First-principles data

Task: estimate the hybrid DFT (HSE06) result for Ge₂N₂O (Cmc2₁, No. 36).
Answer: computed Eg 4.48 eV

Task: estimate the hybrid DFT (HSE06) result for MoO₃ (P2₁3, No. 198).
Answer: computed Eg 3.57 eV
Experimentally, MoO3 (α, orthorhombic) has a band gap of 3.0 eV (bulk, approximate value).

Q: What does hybrid DFT (HSE06) give for N₄Na₆W (P6₃mc, No. 186)?
A: The computed Eg is 2.68 eV.

Task: estimate the r2SCANh result for Ga₁₆O₄₀RhSbSn₆ (P1, No. 1).
Answer: computed Eg 1.61 eV

Q: What does r2SCANh give for Hf₄LiNaS₁₂Sc₂ (C2/m, No. 12)?
A: The computed Eg is 2.29 eV.

Task: estimate the hybrid DFT (HSE06) result for Mo₃Na₄Te₅ (P2₁/c, No. 14).
Answer: computed Eg 0.45 eV

Q: What does DFT (r2SCAN) give for MoNb₅Sb₂ (P4₂/nnm, No. 134)?
A: The computed Eg is 0.00 eV.

Q: What does hybrid DFT (HSE06) give for α-As₄S₄?
A: The computed Eg is 2.55 eV.
Experiment gives it a band gap of 2.4 eV (α-realgar).

Q: What does DFT (r2SCAN) give for ordered CdSe₀.₂₅S₀.₇₅ (Pmn2₁, No. 31)?
A: The computed Eg is 1.48 eV.

Task: estimate the GW (G₀W₀@r2SCAN) result for O₅V₂ (P3̄m1, No. 164).
Answer: computed Eg 3.98 eV
In the lab, O5V2 (Pmmn) shows a band gap of 2.2 eV.

Q: What does hybrid DFT (HSE06) give for ordered InSe₀.₂₅S₀.₇₅ (P3m1, No. 156)?
A: The computed Eg is 1.54 eV.

Q: What does hybrid DFT (HSE06) give for monazite LaO₄P?
A: The computed Eg is 7.49 eV.
Experimentally, it has an optical gap of 8.0 eV (host exciton creation energy near 10 K).